DFT results

1. D03 Fe₃Ge: PBEsol second-order elastic constant C12 199.3 GPa, second-order elastic constant C44 145.8 GPa, maximum site-projected spin moment 2.521 Bohr magnetons, Poisson's ratio from the Hill-averaged bulk and shear moduli 0.335, polycrystalline longitudinal sound velocity 6.103 km s⁻¹, polycrystalline shear wave velocity 3.041 km s⁻¹ [expt.: Fe3Ge (Pm-3m): ordered moment 2.2 μB (for Fe, by magnetisation measurements)]
2. sodium lanthanum thallium selenide (NaLa₂TlSe₄) in P2/m: HSE06 average nearest-neighbor distance at the 6-coordinate Se site 3.143 angstrom